When insizwaite (platinum dibismuthide) is calculated with GGA-PBE (remark: doubtful: it includes the strain energy of another functional's geometry), the ΔHf is -0.21 eV atom⁻¹.
We ran MACE-MPA-0 (machine-learned potential) on GaAl5N3As3 (P3m1) (on the lattice of GaAl5N3P3) and found that its second-order elastic constant C44 is 38.88 GPa, its polycrystalline Poisson's ratio ν (Hill average) is 0.389, its longitudinal wave speed cL in a polycrystal is 6.580 km/s, its vt (polycrystal) is 2.802 km/s and its Debye temperature ΘD from the average sound velocity is 381.0 K.
We ran HSE06@PBE on rock-salt AgCl (Fm-3m) (-1.5% biaxial strain in the (110) plane) and found that its calculated energy gap is 2.29 eV. When unstrained AgCl (Fm-3m) is measured, the band gap is 3.25 eV.
We ran PET-OMat-S (machine-learned potential) on orthorhombic Pb₃SSe₂SnTe (Fmmm) and found that its ΔHf is -0.47 eV atom⁻¹.
When AlB2-type calcium disilicide is calculated with SevenNet-l3i5 (machine-learned potential), the energy relative to the R3̄m phase is 73.50 meV/atom.
When tetragonal RbScRu₂O₆ (rubidium scandium ruthenium oxide) (I4̄2m) is calculated with SevenNet-l3i5 (machine-learned potential) (remark: without LO-TO splitting), the highest-frequency Γ mode without LO–TO splitting is 630 1/cm.
We ran r2SCAN meta-GGA on TiNiSi-type CoMnSi and found that its average DOS within approximately ±0.4 eV of the Fermi level is 0.296 states/eV per atom, its spin polarisation in the vicinity of the Fermi level is -11.50 % and its maximum local spin moment is 3.490 μB. Experimentally, it has an ordered moment of 2.2 μB (for Mn, roughly, in the non-collinear state).
When B2 MnNi (Pm-3m) is calculated with GGA-PBEsol (remark: not the ground state), the average DOS within approximately ±0.4 eV of the Fermi level is 0.840 states/eV per atom and the maximum local spin moment is 3.300 μB.